Calculated properties

| Crystal | Symmetry | Case | Functional | Volume [Å³ per atom] | experiment |
|---|---|---|---|---|---|
| C15 HfW2 | Fd-3m | - | PW91 | 18.5 | volume 18.28 Å³/atom (diffraction) |
| Ti<sub>2</sub>RuAl | P4/mmm | - | DFT-LDA | 14.5 | - |
| rock-salt NaF | Fm-3m | +1% axial strain in the [111] direction | DFT (PBE) | 13.0 | unstrained NaF (Fm-3m): volume 12.49 Å³/atom (341 K, diffraction) |
| fcc Li | - | - | DFT (PBEsol) | 20.2 | volume 21.35 Å³/atom (diffraction) |